| Compound | Symmetry | Case | Theory | Remark | Result | observed |
|---|---|---|---|---|---|---|
| Co3RuNb2 | R-3m | - | WC | - | density of states N(E) averaged over approximately E_F ± 0.2 eV 1.518 states/eV per atom | - |
| Hf2S | P63/mmc | -1.6% uniaxial strain along [1-100] | SCAN+rVV10 | doubtful | density of states N(E) averaged over approximately E_F ± 0.2 eV 0.451 states/eV per atom | - |
| BiSr3O6 | R-3 | ε_[0001] = -1%, uniaxial | DFT (PBEsol) | doubtful: the average over energy may be far from the value at the Fermi level itself, and can even change the other way | density of states N(E) averaged over approximately E_F ± 0.2 eV 1.165 states/eV per atom | - |
| Ni7Ir | Fm-3m | ε_[001] = +3%, uniaxial | v2-sregTM | - | density of states N(E) averaged over approximately E_F ± 0.2 eV 1.416 states/eV per atom; spin polarization P close to the Fermi level -54.66 %; maximum spin magnetic moment on a single atom 0.858 Bohr magnetons | - |
| Co2Sn | P63/mmc | - | r2SCAN meta-GGA | - | density of states N(E) averaged over approximately E_F ± 0.2 eV 1.526 states/eV per atom; spin polarization P close to the Fermi level -77.19 %; maximum spin magnetic moment on a single atom 1.724 Bohr magnetons | - |
| ordered Ba0.5Sr0.5Ni3 | R-3m | under 4 GPa pressure | MS1 | - | density of states N(E) averaged over approximately E_F ± 0.2 eV 0.784 states/eV per atom | - |
| 2H-vanadium ditelluride | - | constrained to the TaTe2 lattice | r²SCAN-L | - | density of states N(E) averaged over approximately E_F ± 0.2 eV 0.233 states/eV per atom; spin polarization P close to the Fermi level 65.43 %; maximum spin magnetic moment on a single atom 1.166 Bohr magnetons | - |
| Pb3Pt2 | P-3m1 | constrained to the Pt2In3 lattice | r2SCAN meta-GGA | - | density of states N(E) averaged over approximately E_F ± 0.2 eV 0.391 states/eV per atom | - |
| Al3NiCoIrZr3 | P-6 | under biaxial strain of +3.6% in the (0001) plane | HSE06 hybrid DFT | - | density of states N(E) averaged over approximately E_F ± 0.2 eV 0.274 states/eV per atom | - |
| AuSc2S | Cmcm | - | DFT (PBEsol) | - | density of states N(E) averaged over approximately E_F ± 0.2 eV 0.544 states/eV per atom | - |
| Pt8Sn | I4/mmm | - | DFT (PBEsol) | - | density of states N(E) averaged over approximately E_F ± 0.2 eV 0.986 states/eV per atom | - |
| bismuth-IV | Cmce | under biaxial strain of -0.75% in the (010) plane | HSE06 hybrid DFT | - | density of states N(E) averaged over approximately E_F ± 0.2 eV 0.438 states/eV per atom; strain energy 0.931 meV/atom; direction-averaged in-plane stress σ_ip (positive for tension) -0.620 GPa | - |
| Sc2Na2As2O | I4/mmm | under uniaxial strain of +3.6% in the [001] direction, other dimensions fixed | optB88-vdW | - | density of states N(E) averaged over approximately E_F ± 0.2 eV 0.099 states/eV per atom | - |
| Ga7Ti | Fm-3m | - | OFR2 | - | density of states N(E) averaged over approximately E_F ± 0.2 eV 0.522 states/eV per atom | - |
| Ba2MnNbO6 | Fm-3m | - | r2SCAN meta-GGA | not the ground state | density of states N(E) averaged over approximately E_F ± 0.2 eV 0.171 states/eV per atom; spin polarization P close to the Fermi level 100 %; maximum spin magnetic moment on a single atom 3.776 Bohr magnetons | - |
| HfCsCl3 | P63/mmc | - | DFT-LDA | doubtful | density of states N(E) averaged over approximately E_F ± 0.2 eV 0.516 states/eV per atom | - |
| HfSmSi | I4/mmm | - | WC | - | density of states N(E) averaged over approximately E_F ± 0.2 eV 3.288 states/eV per atom; spin polarization P close to the Fermi level 79.05 %; maximum spin magnetic moment on a single atom 5.647 Bohr magnetons | - |
| Hf2NbGa | Cmcm | on the lattice of Hf2NbAl | DFT (PBEsol) | - | density of states N(E) averaged over approximately E_F ± 0.2 eV 0.836 states/eV per atom; arithmetic mean of the Voigt and Reuss shear moduli 48.99 GPa; VRH Young's modulus 129.8 GPa; polycrystalline Poisson's ratio ν (Hill average) 0.325; longitudinal wave speed c_L in a polycrystal 4.054 km/s; polycrystalline transverse sound velocity 2.066 km/s | - |
| RuV5Ge2 | P-4m2 | ε_[100] = -2.4%, uniaxial | AM05 | - | density of states N(E) averaged over approximately E_F ± 0.2 eV 0.563 states/eV per atom | - |
| SnMn3 | Pm-3n | - | PBEsol+SOC | not the ground state | density of states N(E) averaged over approximately E_F ± 0.2 eV 0.900 states/eV per atom; maximum spin magnetic moment on a single atom 3.385 Bohr magnetons; maximum absolute site-resolved orbital moment m_orb 0.012 Bohr magnetons | SnMn3 (P63/mmc): ordered moment 3 μB (for Mn, by neutron diffraction) |
| HfTiVTe6 | P3m1 | -0.8% biaxial strain in the (0001) plane | DFT-LDA | - | density of states N(E) averaged over approximately E_F ± 0.2 eV 0.562 states/eV per atom; spin polarization P close to the Fermi level 39.24 %; maximum spin magnetic moment on a single atom 1.252 Bohr magnetons | - |
| NiFe2Mn | P4/mmm | under biaxial strain of +1.6% in the (001) plane, other dimensions fixed | HSE06 hybrid DFT | - | density of states N(E) averaged over approximately E_F ± 0.2 eV 0.312 states/eV per atom; spin polarization P close to the Fermi level -31.64 %; maximum spin magnetic moment on a single atom 3.440 Bohr magnetons | - |
| L12 GaFe3 | Pm-3m | ε_[110] = +2%, uniaxial | DFT-LDA | - | density of states N(E) averaged over approximately E_F ± 0.2 eV 0.601 states/eV per atom; mean magnitude of the group velocity on the Fermi surface 2.539 10⁵ m/s; spin polarization P close to the Fermi level -11.16 %; maximum spin magnetic moment on a single atom 2.276 Bohr magnetons | unstrained GaFe3 (Fm-3m): ordered moment 2.18 μB (for Fe, 298 K, site D) |
| A15 SnV3 | - | - | WC | - | density of states N(E) averaged over approximately E_F ± 0.2 eV 1.625 states/eV per atom | - |
| RuMn3V4 | Pmmm | - | DFT (PBEsol) | - | density of states N(E) averaged over approximately E_F ± 0.2 eV 0.599 states/eV per atom | - |
| ReMo2S4Se2 | Cm | under biaxial strain of +1.5% in the (001) plane, other dimensions fixed | r²SCAN+D3(BJ) | doubtful: the average over energy may be far from the value at the Fermi level itself, and can even change the other way | density of states N(E) averaged over approximately E_F ± 0.2 eV 0.531 states/eV per atom | - |
| SnW2S6 | P3m1 | - | r²SCAN+D3(BJ) | - | density of states N(E) averaged over approximately E_F ± 0.2 eV 0.044 states/eV per atom | - |
| InGaBi2 | I-42d | +1.2% biaxial strain in the (001) plane | r2SCAN meta-GGA | - | density of states N(E) averaged over approximately E_F ± 0.2 eV 0.051 states/eV per atom; strain energy 1.631 meV/atom; direction-averaged in-plane stress σ_ip (positive for tension) 0.628 GPa | - |
| Sn2Tl4FeSc2 | I4/mmm | - | DFT (PBEsol) | - | density of states N(E) averaged over approximately E_F ± 0.2 eV 0.734 states/eV per atom; maximum spin magnetic moment on a single atom 1.380 Bohr magnetons | - |
| Co7Fe | Fm-3m | - | DFT (PBEsol) | - | density of states N(E) averaged over approximately E_F ± 0.2 eV 1.056 states/eV per atom; spin polarization P close to the Fermi level -67.38 %; maximum spin magnetic moment on a single atom 2.482 Bohr magnetons; magnetocrystalline anisotropy K per atom (K > 0 for an easy axis) 0.000 meV/atom; MAE per unit volume (positive for easy-axis anisotropy) 0.000 MJ/m³; orbital part of the moment on the most strongly magnetic element 0.050 Bohr magnetons | - |
| Nb4TiN5 | C2/m | under 3 GPa pressure | r2SCAN meta-GGA | - | density of states N(E) averaged over approximately E_F ± 0.2 eV 0.406 states/eV per atom | - |
| NiAs-type VS | P63/mmc | - | r2SCAN meta-GGA | - | density of states N(E) averaged over approximately E_F ± 0.2 eV 0.757 states/eV per atom; mean magnitude of the group velocity on the Fermi surface 3.579 10⁵ m/s | - |